| Crystal | Space group | System | Theory | Remark | Result | observed |
|---|---|---|---|---|---|---|
| Mn<sub>2</sub>GaAl<sub>2</sub> | P4/m | - | DFT (PBE) | - | net magnetic moment μ 1.0 μB/atom | - |
| 2H-WS<sub>2</sub> | - | - | GFN1-xTB (tight binding) | doubtful: it relaxed to a cell whose proportions differ from the given one's by over 8% | V/N 17 Å^3/atom | volume = 17.68 Å³/atom (diffraction) |
| InS | P-6m2 | biaxial ε<sub>∥</sub> = -1.5%, (0001) plane | PBE+D3(BJ) | without LO-TO splitting | top zone-centre optical mode 300 cm-1 | unstrained InS (Pnnm): highest zone-centre phonon = 317.6 cm⁻¹ (single crystal, 300 K, Raman scattering) |
| Cd2ZnS2Se | I-4m2 | +1% biaxial strain in the (001) plane | DFT (PBEsol) | - | strain along the (001) plane normal -1.386 % | - |
| HfSiO<sub>4</sub> | P2<sub>1</sub> | - | DFT (PBEsol) | - | V/N 23 Å^3/atom | HfSiO4 (I41/amd): volume = 10.73 Å³/atom (diffraction) |
| RhNiAl<sub>2</sub> | P4/mmm | at a pressure of 6 GPa | DFT (r2SCAN) | - | electronic DOS in a window of about ±0.2 eV centered on the Fermi energy 0.391 states/eV per atom; average electron speed at the Fermi level 4.991 10⁵ m/s | - |
| NbGeO<sub>4</sub> | I-4m2 | - | DFT (PBE) | doubtful: it includes the strain energy of another functional's geometry | formation energy per atom -2.0 eV/atom | - |
| AgLuS<sub>2</sub> | R-3m | - | LDA (VWN)+SOC | - | hole eff. mass (directional harmonic avg.) 0.306 m_e | - |
| CuAu-ordered InGaSb<sub>2</sub> | - | - | DFT-LDA | - | formation energy per atom -0.1 eV/atom | - |
| Ge<sub>5</sub>S<sub>3</sub>Se<sub>7</sub> | Cm | - | optB86b-vdW | - | calculated band gap 0.0 eV | - |
| In<sub>2</sub>GaSe<sub>2</sub>S | Cm | biaxial ε<sub>∥</sub> = +0.8%, (100) plane | PBE+D3(BJ) | - | V/N 27 Å^3/atom | - |
| TiMoN<sub>2</sub> | P3m1 | - | DFT (PBEsol) | - | V/N 10 Å^3/atom | - |
| TiPtP<sub>2</sub>Cl<sub>2</sub> | P2/m | - | DFT (PBE) | - | formation energy per atom -0.4 eV/atom | - |
| WReS4 | P-6m2 | - | DFT (r2SCAN) | - | net magnetic moment μ 0.2 μB/atom | - |
| NaPF6 | R-3 | - | DFT-LDA | - | formation energy per atom -3.1 eV/atom | - |
| MgO | - | 2D slab | DFT (r2SCAN) | - | electron affinity (EA) 1.6 eV | - |
| TiP | Fm-3m | - | MACE-MPA-0 (machine-learned potential) | - | shear modulus (VRH average) 89.44 GPa; modulus of elasticity (Hill average) 212.5 GPa; elastic stiffness constant C<sub>11</sub> 308.2 GPa; elastic stiffness constant C<sub>12</sub> 16.22 GPa; elastic stiffness constant C<sub>44</sub> 63.72 GPa; ν (Hill average) 0.188 | - |
| RhCo | P-3m1 | -0.5% uniaxial deformation along [11-20] | DFT (PBE) | - | net magnetic moment μ 0.0 μB/atom | - |
| La<sub>2</sub>Ru<sub>6</sub>InSi<sub>3</sub> | Pmm2 | +1.5% uniaxial deformation along [001] | DFT (PBEsol) | - | mean transverse strain ε<sub>trans</sub> -0.507 % | - |
| InAlP<sub>2</sub> | R3m | -2.4% uniaxial deformation along [11-20] | SevenNet-l3i5 (machine-learned potential) | - | E<sub>strained</sub> − E<sub>unstrained</sub> 3.973 meV atom⁻¹; uniaxial stress (tension positive) -2.243 GPa | - |
| Sc<sub>5</sub>InN<sub>6</sub> | C2/m | biaxial ε<sub>∥</sub> = +0.8%, (001) plane | DFT (PBE) | - | hole eff. mass (directional harmonic avg.) 0.524 m_e; E<sub>strained</sub> − E<sub>unstrained</sub> 1.646 meV atom⁻¹; mean in-plane stress (negative in compression) 2.932 GPa | - |
| MnSiO<sub>4</sub> | Cmmm | - | mBJ | not the ground state | net magnetic moment μ 0.5 μB/atom | - |
| Bi<sub>2</sub>CrO<sub>6</sub> | I-42m | - | DFT (PBE) | doubtful | hole eff. mass (directional harmonic avg.) 2.705 m_e | - |
| Ge<sub>2</sub>BiGaTe<sub>5</sub> | P3m1 | - | rev-vdW-DF2 | - | ρ 6.789 g/cm3; mean distance to the closest neighbouring atom 2.942 Å; a 4.225 Å; c-axis lattice parameter 16.80 Å; average distance from the Bi site to its 6 nearest neighbors 3.161 Å | - |
| δ-MoC | - | - | PET-OMat-S (machine-learned potential) | - | formation energy per atom 0.1 eV/atom | MoC (phase not stated): formation enthalpy = -2 kcal/mol (298 K) |
| PbSi<sub>3</sub>Ge<sub>4</sub> | Amm2 | applied [001]–[010] shear of +4.5% | B3LYP | doubtful: the step to a band edge, which was taken from another method's bands, may not hold here | calculated band gap 0.0 eV | - |
| Y<sub>2</sub>PtZn | P4/mmm | biaxial ε<sub>∥</sub> = +0.5%, (001) plane | PW91 | - | electronic DOS in a window of about ±0.2 eV centered on the Fermi energy 0.597 states/eV per atom; average electron speed at the Fermi level 4.684 10⁵ m/s | - |
| 3C-SiC | F-43m | biaxial ε<sub>∥</sub> = +2%, (111) plane | GW (G0W0@LDA) | - | calculated minimum direct band gap 5.457 eV | unstrained SiC (cubic, F-43m): smallest direct gap = 6.0 eV (300 K) |
| Na<sub>2</sub>TaNbO<sub>6</sub> | R3 | - | DFT (r2SCAN) | doubtful | hole eff. mass (directional harmonic avg.) 3.167 m_e | - |
| Si<sub>4</sub>GeC<sub>3</sub> | P-43m | +1% uniaxial deformation along [111] | DFT (PBE) | - | V/N 13 Å^3/atom | - |
| L10 MnNi | P4/mmm | at 3 GPa | MEAM (force field) | - | V/N 11 Å^3/atom | MnNi (P4/mmm) at ambient pressure: volume = 11.89 Å³/atom (diffraction) |
| Sn<sub>5</sub>Ge<sub>3</sub>Pb<sub>2</sub> | Cm | - | PET-MAD-S 1.6 (machine-learned potential) | - | shear modulus (VRH average) 19.68 GPa; modulus of elasticity (Hill average) 51.30 GPa; ν (Hill average) 0.304; aggregate compressional wave velocity V<sub>P</sub> 3.350 km s⁻¹; v<sub>t</sub> (polycrystal) 1.779 km s⁻¹; θ<sub>D</sub>^el 185.0 K | - |